Computed values

Formula & Symmetry & System & experimental value & Functional & Remark & Result \\
\hline
Ga2TeSe & P-6m2 & +0.8% uniaxial strain along [1-100] & - & PBE+D3(BJ) & - & lowest zone-centre optic mode frequency (negative when imaginary) 19.04 cm-1 \\
FeCoPt & #12 & biaxially strained by +3% in the (100) plane & - & LDA & - & volume per atom 12.6 Å³/atom \\
Sn3Si7 & #160 & - & - & GFN1-xTB (tight binding) & - & c44 26.42 GPa; isotropic Poisson ratio (VRH) 0.301; estimated Vickers hardness (empirical correlation) 4.830 GPa; isotropic aggregate V_P 5.502 km s⁻¹; S-wave velocity of the polycrystalline material 2.938 km s⁻¹; θ_D from the mean sound velocity 335.2 K \\
AlCl3 & - & ultrathin sheet, biaxially strained in plane by +1% & - & GLLB-SC & - & computed band-gap energy 9.24 eV \\
PtAu & #221 & - & - & revPBE & doubtful: it includes the strain energy of another functional's geometry & energy relative to the CuPt-type phase 90.33 meV per atom \\
SnSi3O8 & #71 & - & - & PBEsol & - & crystal density 5.122 g/cm³; mean NN distance 1.804 Å; lattice constant a 5.661 Å; b-axis lattice constant 6.058 Å; c lattice constant 6.257 Å; average distance from the Sn site to its 6 nearest neighbors 1.998 Å \\
lonsdaleite (C) & #194 & - & - & LDA & - & lowest zone-centre optic mode frequency (negative when imaginary) 525.5 cm-1 \\
SnGeSi2O8 & #44 & uniaxial strain ε = +1.5% along [010] & - & HSE06@PBE & - & computed band-gap energy 4.59 eV \\
InCuTa2O6 & #155 & - & - & MACE-MPA-0 (machine-learned potential) & - & lowest zone-centre optic mode frequency (negative when imaginary) 19.39 cm-1 \\
WMoTe4 & #164 & +2% [0001] uniaxial strain, lateral dimensions fixed & - & HSE06@PBE & - & computed band-gap energy 1.15 eV \\
YSc2InN4 & Pmm2 & +1.6% biaxial strain in the (001) plane & - & HSEsol & - & computed band-gap energy 1.75 eV \\
KI & #225 & - & volume = 43.78 Å³/atom (diffraction) & PET-OMat-S (machine-learned potential) & - & volume per atom 46.4 Å³/atom \\
BaPbHf2O6 & #25 & - & - & SevenNet-0 (machine-learned potential) & - & compression modulus 146 GPa \\
CaMnO3 & #62 & - & a = 5.279, b = 7.444 Å (orthorhombic perovskite, ceramic, 300 K, Pnma setting, powder X-ray diffraction, on the paper's own axes) & LDA & not the ground state & crystal density 4.809 g/cm³; mean NN distance 1.955 Å; lattice constant a 5.223 Å; b-axis lattice constant 7.325 Å; c lattice constant 5.163 Å; shortest distance between manganese and a neighbouring atom 1.871 Å \\
CdMnTe2 & #156 & lattice fixed to that of CdZnTe2 & - & PBEsol & - & net spin moment 1.25 Bohr magnetons per atom \\
Si7C4Ge3 & #160 & - & - & PBE+D2 & doubtful: it includes the strain energy of another functional's geometry & ΔH_f 0.18 eV per atom \\
Pb2Si3C3Sn2 & P3m1 & - & - & rev-vdW-DF2 & - & volume per atom 18.8 Å³/atom \\
Sr3Nb2ZrO9 & #164 & - & - & SevenNet-l3i5 (machine-learned potential) & without LO-TO splitting & highest-frequency Γ mode without LO–TO splitting 729 cm-1 \\
Pb2TiSnO6 & #123 & - & - & PBE & - & volume per atom 13.4 Å³/atom \\
AgTe3 & #229 & uniaxial strain ε = -0.75% along [111] & - & MACE-MPA-0 (machine-learned potential) & - & E(ε) − E(0) 0.158 meV per atom; uniaxial tensile stress (negative in compression) -0.231 GPa \\
Sb2STe2 & - & ultrathin sheet, biaxially strained in plane by +2.4% & - & PBE0@PBE & - & ionisation energy 6.03 eV \\
CeO & #225 & biaxially strained by -1.5% in the (111) plane & - & SevenNet-0 (machine-learned potential) & - & lowest zone-centre optic mode frequency (negative when imaginary) 258.1 cm-1 \\
LiFeZr2O6 & #38 & - & - & PBEsol & not the ground state; doubtful & effective mass of electrons 3.68 m0 \\
La2ScInO6 & #14 & under +2.25% shear between [010] and [001] & - & MACE-MPA-0+D3(BJ) (machine-learned potential) & - & E(ε) − E(0) 1.532 meV per atom; stress in shear 1.590 GPa \\